1. SiSn in P-3m1: DFT (PBEsol) (remark: without LO-TO splitting) highest optical phonon frequency at Γ 388 cm⁻¹
2. CdZn3S2Se2 in R3m, -1.2% (11-20) biaxial strain: DFT (PBEsol) (remark: without LO-TO splitting) highest optical phonon frequency at Γ 338 cm⁻¹
3. HfSnSSe3 in P3m1, -1% (0001) biaxial strain: MACE-MPA-0+D3(BJ) (machine-learned potential) elastic strain energy 2.054 meV atom⁻¹, average in-plane stress (σ_xx + σ_yy)/2 (tensile > 0) -1.373 GPa
4. W6CoCu in Pm-3: WC degree of spin polarisation around E_F -22.43 %, largest local magnetic moment (spin contribution) 0.834 μB
5. FeNi21InSi6 in F-43m: DFT (PBE) largest local magnetic moment (spin contribution) 3.220 μB
6. NbAl in Cmmm: r2SCAN meta-GGA density of states within about 0.2 eV of the Fermi energy 0.409 states/eV per atom
7. KLuHf2Se6 in Amm2: DFT (PBE) (remark: doubtful: the gap is so narrow that the bands may be inverted) electron effective mass m* 0.56 m0
8. cubic ZrO2 in Fm-3m: AM05 G_VRH 111.1 GPa, VRH Young's modulus 290.3 GPa, elastic stiffness c11 546.5 GPa, elastic stiffness c12 102.5 GPa, elastic stiffness c44 67.11 GPa [experimental value: Young's modulus 210 GPa (cubic), C11 410 GPa (cubic, single crystal), C12 110 GPa (cubic, single crystal, Y2O3-stabilised, 4-20 wt% Y2O3), C44 60 GPa (cubic, single crystal); ZrO2 (monoclinic, P21/c): shear modulus 96.5 GPa]
9. Na2PdI6 in Fm-3m: PET-OMat-S (machine-learned potential) (remark: without LO-TO splitting) highest optical phonon frequency at Γ 201 cm⁻¹
10. HfZr2TiO8 in P-4m2, at 16 GPa: DFT (PBEsol) unit cell dimension a 3.464 angstrom, lattice parameter c 9.956 angstrom, crystal density 7.463 g cm⁻³, average distance from each atom to its closest neighbor 2.016 angstrom, minimum distance from Hf to its nearest neighbors 2.035 angstrom, distance from hafnium to the furthest atom in its first coordination sphere 2.035 angstrom
11. Mg2ZnO3 in P-3m1, -1% uniaxial deformation along [0001]: PBEsol+D3(BJ) (remark: without LO-TO splitting) highest optical phonon frequency at Γ 631 cm⁻¹
12. gray antimony (Sb): DFT (PBE) (remark: without LO-TO splitting) highest optical phonon frequency at Γ 152 cm⁻¹ [experimental value: highest zone-centre phonon 149.8 cm⁻¹ (A7 (Sb-I), 300 K, Raman spectroscopy)]
13. AlSb, +2% (001) biaxial strain: r2SCAN meta-GGA (remark: without LO-TO splitting) highest optical phonon frequency at Γ 308 cm⁻¹ [experimental value: unstrained AlSb (F-43m): highest zone-centre phonon 319 cm⁻¹ (infrared reststrahlen reflectivity)]
14. Tl2TeCl6 in Fm-3m, -2% uniaxial deformation along [001]: DFT (PBEsol) m_h* (harmonic average over directions) 2.499 m0
15. TaWCrN3 in P3m1: DFT-LDA density of states within about 0.2 eV of the Fermi energy 0.613 states/eV per atom
16. Ge5C in P2/m: SevenNet-l3i5 (machine-learned potential) mean atomic volume 19.4 Å3/atom